TiMoSiC3 (P3m1) by MS-B86bl -> theoretical band gap E_g 0.00 eV
Co4NiPtGa6 (I4/mmm), P = 10 GPa by HSE -> theoretical band gap E_g 0.00 eV
SnO2 (tin dioxide) (I-42d) by r2SCAN0 -> theoretical band gap E_g 5.20 eV; vs experiment: SnO2 (P42/mnm): band gap = 3.5 eV (approximate)
Bi5SbO8S (P1) by HSE -> theoretical band gap E_g 2.55 eV
InGa3N4 (R3m) by r²SCAN -> theoretical band gap E_g 0.94 eV; vs experiment: In0.25Ga0.75N (alloy, wurtzite, P63mc): band gap = 2.71 eV (film, spectroscopic ellipsometry)
Ge3Si2C (I-4m2), at 5 GPa by GFN1-xTB (tight binding) -> theoretical band gap E_g 0.00 eV
Cs2Na2Mg4As3P (I4mm), at 4 GPa by HSE -> theoretical band gap E_g 1.66 eV
Hf3TiCN3 (P4mm) by BEEF-vdW -> theoretical band gap E_g 0.00 eV
FeAlGe (P4/nmm), [110], [001] shear strain component = +6.75% by MS-PBEl -> theoretical band gap E_g 0.00 eV
ScGaF6 (R-3) by HSE -> theoretical band gap E_g 9.23 eV
NbRhCu4 (F-43m), P = 3 GPa by HSE -> theoretical band gap E_g 0.00 eV
Y2AlSi2 (Immm), (001) biaxial strain, ε = -0.5% by HISS -> theoretical band gap E_g 0.00 eV
LaZnAs (Cmcm) by HSE -> theoretical band gap E_g 0.00 eV
InPS2Se2 (P1) by B1WC -> theoretical band gap E_g 2.97 eV
ZrPdAgSn (F-43m) by HSE12s -> theoretical band gap E_g 0.00 eV
Al3PAs2 (P3m1), (0001) biaxial strain, ε = +1.6% by HSE -> theoretical band gap E_g 2.08 eV
HfFeIrIn (F-43m) by DFT-LDA -> theoretical band gap E_g 0.00 eV
AgCuGa2O4 (P-6m2), (0001) plane strained biaxially by -3.6%, remaining dimensions unchanged by r2SCANh -> theoretical band gap E_g 1.67 eV
Fr5CuO2Te (P4/mmm) by HSE -> theoretical band gap E_g 1.47 eV
HfTi3N4Br4 (Pm) by r2SCAN+D3(BJ) -> theoretical band gap E_g 0.99 eV
La6LuScO2 (Fm-3m), (001) biaxial strain, ε = +1% by GGA-PBEsol -> theoretical band gap E_g 0.00 eV
Al4GeO8 (C2/m) by GGA-PBEsol -> theoretical band gap E_g 3.89 eV
Li4NCl (R-3m) by WC -> theoretical band gap E_g 1.72 eV
β-molybdenum digermanide (I4/mmm) by MS-PBEl -> theoretical band gap E_g 0.00 eV; vs experiment: MoGe2 (phase not stated): band gap = 0 eV (metallic, no gap)
B2 ruthenium monosilicide, [110], [001] shear strain component = +3.38% by HSE -> theoretical band gap E_g 0.00 eV; vs experiment: unstrained RuSi (P213): band gap = 0.31 eV (activated resistivity)
HgZn4STe4 (R3m), uniaxial [1-100] strain of -0.5% by HSE -> theoretical band gap E_g 0.68 eV
Sr4ZnCdBi4 (Cm), (001) biaxial strain, ε = +2.4% by PBE0 (remark: doubtful) -> theoretical band gap E_g 0.78 eV
In3Ga2Al2P7 (R3m) by HSE03 -> theoretical band gap E_g 1.76 eV
V5MoSi2 (P-4m2) by HSE12s+SOC -> theoretical band gap E_g 0.00 eV
cubic mercury telluride (F-43m), (001) biaxial strain, ε = -4.5% by MN12-SX -> theoretical band gap E_g 0.00 eV; vs experiment: unstrained HgTe (F-43m): band gap = 0.0 eV (300 K)
FeB-type hafnium monosilicide by optPBE-vdW -> theoretical band gap E_g 0.00 eV
SrCaNI (P63mc) by DD-PBE0 -> theoretical band gap E_g 3.43 eV